Compound  Symmetry  System  observed  Theory  Remark  Result
Cu2Ag6Zn3Si2  P-43m  -  -  DFT-r2SCAN  -  crystal density 8.65 g cm⁻³; energy relative to competing phases 114 meV atom⁻¹; atomisation energy per atom 2.92 eV per atom; density of states at the Fermi level 0.20 per eV per atom
Cs2HgSbCl6  Fm-3m  -  -  r2SCAN+rVV10  -  magnetic moment 0.00 μB per atom
CdBr  P6_3/mmc  -  -  HSE06+D3  -  magnetic moment 0.00 μB per atom
chalcopyrite BeGeP2  -  -  -  DFT-HSE06  -  HSE06 Fermi surface complexity factor for electrons 1.8; HSE06 conduction-band effective mass in the light-mass direction 0.36 mₑ; largest principal electron effective mass (HSE06) 0.67 mₑ; minimum vertical separation between the two lowest conduction bands near the CBM (HSE06) 0.00 eV; assured electron Fermi-surface complexity factor N_v*K* at the HSE06 level 1.8; assured HSE06 electron DOS effective mass 0.64 mₑ
BaC  I4_1/amd  -  -  DFT-r2SCAN  -  crystal density 3.71 g cm⁻³; atomisation energy per atom 4.89 eV per atom; density of states at the Fermi level 0.541 per eV per atom
Fe3CoSi4 (10-11) surface  P3_1  -  -  DFT-r2SCAN  -  specific surface energy 2.11 J/m²
MgTe8  C2  -  -  r2SCAN+rVV10  -  bulk modulus B_0 27 GPa
Cd17Ge2Te17  Pmm2  gap: HSE06, wavelength: 589, thickness: 500  -  an independent-particle absorption spectrum with spin-orbit coupling (r2SCAN, with HSE06's shift)  -  computed absorption onset offset E_onset − E_g including SOC 0.00 eV; SOC-included refractive index at a wavelength of 589 nm 3.24; optical birefringence at λ = 589 nm with spin-orbit interaction 0.146
CuIn2AlO5  P-6m2  -  -  DFT-r2SCAN  -  crystal density 6.12 g cm⁻³; energy relative to competing phases 40 meV atom⁻¹; atomisation energy per atom 4.95 eV per atom
VC  P63/mmc  -  -  r2SCAN+rVV10  -  principal plasma energy ratio ħω_p,mid/ħω_p,max 1; planar-surface α_s 42 %; light transmittance τ_v of a layer of thickness 10 nm under daylight illumination 21 %; localised surface plasmon Q factor (−ε_1/ε_2) for 633 nm light 0.00; 633 nm reflectivity 55 %; difference in reflectivity between polarization directions at a wavelength of 633 nm 12 points
Ga2OCl4 (01-1) surface  P-1  -  -  r2SCAN+rVV10  -  specific surface energy 0.15 J/m²
Ag3Au3In (001) surface  Ama2  -  -  DFT-r2SCAN  -  specific surface energy 0.75 J/m²
La3AcSn4O14  R-3m  temperature: 300  -  Boltzmann equation in PET-MAD, on a structure that the potential relaxed and DFT didn't  -  direction-averaged lattice thermal conductivity at 300 K from the phonon BTE with a machine-learning interatomic potential 4.36 W/mK; κ_ph at 300 K along the most thermally conductive direction, from the BTE using a machine learning potential (MLP) 4.94 W/mK; lattice thermal conductivity along the least conductive direction at 300 K (BTE, machine-learned potential) 4.07 W/mK; lattice thermal conductivity anisotropy ratio κ_max/κ_min at 300 K (BTE, machine-learned potential) 1.22; orientation-averaged phonon thermal conductivity at 300 K excluding phonon-isotope scattering (BTE with MLIP force constants) 4.37 W/mK; mean ratio of phonon linewidth to phonon frequency at 300 K from the Boltzmann equation with MLIP force constants 2.40 %
barium nickelate (11-20) surface  P6_3cm  no spin  -  DFT-r2SCAN  -  VBM depth below vacuum 3.89 eV
Hf2Zr3B10 (10-15) surface  P6/mmm  -  -  DFT-r2SCAN  -  work function 4.14 eV
gallium(II) sulfide  Pnnm  -  GaS (P63/mmc): formation enthalpy -1.09 eV/atom (298 K, thermochemical tables)  DFT-r2SCAN  -  ΔH_f -0.71 eV per atom
NaSi3As3  Cmc21  bands: hse06, direction: fastest, kelvin: 300, field: 100, length: 50  -  ensemble Monte Carlo (on r2SCAN's valleys corrected by HSE06)  with couplings borrowed from higher states  μ_e along the field (Monte Carlo) 140 cm²/(V s)
Se11S  P2  -  -  DFT-HSE06  -  computed E_g^dir 1.83 eV
Ba2CuWO6  I4/mmm  temperature: 300  -  Boltzmann equation in the hybrid HSE06  without scattering by spins  mean phonon thermal conductivity at 300 K from Boltzmann transport with the HSE06 hybrid functional 4.61 W/mK; HSE06-BTE phonon thermal conductivity at 300 K, minimised over all directions 2.99 W/mK; max-to-min anisotropy ratio of the phonon thermal conductivity at 300 K from HSE06 BTE calculations 1.82
TiV2O7  Pa-3  -  -  r2SCAN+U+rVV10  -  shear modulus μ 35 GPa; E 88 GPa
Sr5Ru2O9  I4/mmm  -  -  DFT-r2SCAN  -  atomic volume 14.3 A^3/atom
tetragonal BaC2  I4/mmm  (110) surface  -  r2SCAN+rVV10  -  specific surface energy 0.44 J/m²
AgInGeSe4  I-4  -  -  r2SCAN+rVV10  -  shear modulus μ 18 GPa; E 47 GPa
W3Se2S4  P-3m1  -  -  DFT-HSE06  -  computed E_g^dir 1.31 eV
MgHfV2N4  P-3m1  -  -  DFT-HSE06  -  computed E_g^dir 0.36 eV
Nb5MoSnTe  Pmm2  -  -  r2SCAN+rVV10  -  magnetic moment 0.00 μB per atom
MgInAsSe  Pmm2  -  -  DFT-HSE06  -  computed bandgap 1.19 eV
LiCu3Hf2O6  C2/m  -  -  r2SCAN+U  -  ΔH_f -2.40 eV per atom
TbScSe2  R-3m  -  -  linear response in r2SCAN  -  electron-phonon coupling strength 0.90
Os2O3Br4  Pmmm  -  -  r2SCAN+rVV10  -  bulk modulus B_0 63 GPa
Zn2Be11S12  C2  -  -  DFT-r2SCAN  -  bulk modulus B_0 78 GPa
Li2BaNb4O8  P21/m  -  -  r2SCAN+rVV10  -  ΔH_f -2.77 eV per atom